Within rVV10, tetrabromogermane (GeBr<sub>4</sub>) (C2/c, no. 15) (at 8 GPa) is found to have a mean atomic volume of 24.8 A^3/atom. When GeBr4 (P21/c) at ambient pressure is measured, the volume is 34.68 Å³/atom (93 K, diffraction). ScNbZr<sub>6</sub> (P-6m2, no. 187) was studied in PET-OMat-S (machine-learned potential), where its bulk modulus B equals 92 GPa. Within PBEsol, VFeCoNi (Pmmm, no. 47) (on the lattice of VFeCoAg) (remark: doubtful) is found to have an average nearest-neighbor distance ⟨d<sub>NN</sub>⟩ of 2.544 Å and a Ni-site bond length averaged over the 12 nearest neighbours of 2.600 Å. BaCa<sub>2</sub>Ga<sub>4</sub> (Immm, no. 71) was studied in SevenNet-0 (machine-learned potential), where its bulk modulus B equals 33 GPa. SbAl4PAs4 (Imm2) was studied in r²SCAN, where its electronic DOS in a window of about ±0.2 eV centered on the Fermi energy equals 0.206 states/eV per atom. Mg<sub>2</sub>InSbO<sub>6</sub> (R3, no. 146) was studied in r²SCAN, where its mean atomic volume equals 11.2 A^3/atom. TiTaS2Se2 (C2/m) was studied in TM (remark: doubtful: it includes the strain energy of another functional's geometry), where its ΔH<sub>f</sub> equals -1.14 eV per atom. Sr<sub>2</sub>BiI (R-3m, no. 166) was studied in PBEsol, where its min. optical phonon freq. at Γ (imag. as negative) equals 49.27 cm^-1. Ba<sub>4</sub>Pd<sub>4</sub>Li<sub>3</sub>CuZn<sub>4</sub> (R3m, no. 160) was studied in AM05 (remark: doubtful: it includes the strain energy of another functional's geometry), where its ΔH<sub>f</sub> equals -0.33 eV per atom. fcc argon (Fm-3m, no. 225) (at 2 GPa) was studied in LDA, where its CBM effective mass equals 0.46 m_e. As measured, Ar (solid, Fm-3m) at ambient pressure has an electron mass of 0.5 m_e (from Wannier series of Xe impurity, impurity exciton spectra). Within r²SCAN, Ba<sub>3</sub>NbO<sub>5</sub> (Immm, no. 71) is found to have a theoretical E<sub>g</sub> of 0.00 eV. C14H12O8S4 (P-1) (-1% biaxial strain in the (001) plane) was studied in HSE06+D3, where its theoretical E<sub>g</sub> equals 1.68 eV.